According to PET-MAD-S 1.6 (machine-learned potential), ZrIrSn in P-62m has a formation energy from the elements of -0.82 eV atom⁻¹.

At the r2SCAN level, BaBi2 in P2_1/m shows a cell volume per atom of 38.5 Å^3/atom.

When In2O3 (R-3c) is measured, the volume is 12.61 Å³/atom (diffraction). At the HSE06 level, corundum-type In2O3 shows a cell volume per atom of 12.7 Å^3/atom.

According to r2SCAN, IrPdNi4Ge4Si2 in I4mm (+1.6% biaxial strain in the (100) plane) has a c-axis length of 11.63 Å, a mass per unit volume of 8.696 g/cc, a mean nearest-neighbour distance of 2.381 Å, a minimum distance from Si to its nearest neighbors of 2.310 Å, a distance from Si to its farthest first-shell neighbor of 2.740 Å and a strain perpendicular to the (100) plane of -1.578 %.

According to r²SCAN+D3(BJ), Pd3TaTeSe7 in Pm (remark: doubtful) has a distance from Pd to its farthest first-shell neighbor of 3.125 Å.

According to PBEsol, RbAuC2 in P4/mmm has a calculated electronic band gap of 1.95 eV.

At the HSE06 level, PbZrSe3 in Amm2 shows a calculated electronic band gap of 0.59 eV.

According to PBEsol, Hg3Cd2Te5 in R-3m (on the lattice of Hg3Zn2Te5) has a mean nearest-neighbour distance of 2.929 Å and an average Cd-site bond length (6 nearest neighbors) of 2.923 Å.

According to r2SCAN, YPdAl5 in P4/mmm (+1% uniaxial strain along [100]) has a cell volume per atom of 18.3 Å^3/atom.

At the LDA level, RhCo6Pt in P-6m2 shows an elastic tensor component C13 of 162.7 GPa, an elastic tensor component C33 of 493.9 GPa, an elastic tensor component C44 of 113.9 GPa, a highest spin moment of any atom of 1.657 μ_B, a MAE (positive for easy axis) of 0.115 meV/atom and a K_MCA (> 0 for an easy axis) of 1.657 MJ/m³.

At the r²SCAN+D3(BJ) level, Pt3TeS3Se2 in P3m1 (-2% biaxial strain in the (0001) plane) shows a cell volume per atom of 20.2 Å^3/atom.

At the r2SCAN level, ZrTaMo2S8 in Pmm2 (+1% biaxial strain in the (010) plane) shows a D(E) averaged from about 0.4 eV below to about 0.4 eV above EF of 0.483 states/eV per atom.

According to PBEsol, PtCo3B2 in Fmm2 has a formation energy from the elements of -0.19 eV atom⁻¹.

According to SevenNet-0+D3(BJ) (machine-learned potential), Sr2CaNBi in P4/mmm has a bulk modulus K of 45 GPa.

At the HSE06 level, FeIr4In3 in P4/mmm (+2.4% biaxial strain in the (001) plane, other dimensions held) shows a calculated electronic band gap of 0.00 eV.

When NbAs (I41md) is measured, the volume is 17.39 Å³/atom (diffraction). At the LDA level, NbAs in I4_1md shows a cell volume per atom of 16.8 Å^3/atom.

At the PET-OMAD-S (machine-learned potential) level, α-Mg2V2O7 in P2_1/c (-1% uniaxial strain along [010]) (remark: without LO-TO splitting) shows a highest optical phonon frequency at Γ of 985 cm⁻¹.

According to DD-PBE0, La3LuSc2O9 in P3m1 has a calculated electronic band gap of 4.77 eV.

According to PBEsol, Mn2Ag2AsS6 in C2/c has a formation energy from the elements of -0.34 eV atom⁻¹.

According to TM, PtPd3Ni4 in I4/mmm (+3% biaxial strain in the (001) plane) has a calculated electronic band gap of 0.00 eV.

According to HSE06, LiHgSeH in R-3m has a formation energy from the elements of -0.35 eV atom⁻¹.

At the HSE06 level, α-AgAlO2 (+1.5% uniaxial strain along [11-20], other dimensions held) shows a strong-absorption onset (α = 10 μm⁻¹) of 4.235 eV, an optical reflectance for 589 nm light of 13.21 %, an index of refraction at 589 nm of 2.142, an extinction coefficient at 589 nm of 0.000, an index of refraction at 193 nm of 1.805 and an extinction coefficient at 193 nm of 1.319.

At the SCAN level, Nb2WAl in P4/mmm shows a cell volume per atom of 16.8 Å^3/atom.

Measurements on Li2GeO3 (Cmc21) find a volume of 10.66 Å³/atom (diffraction). At the PBEsol level, Li2GeO3 in Imm2 shows a cell volume per atom of 10.5 Å^3/atom.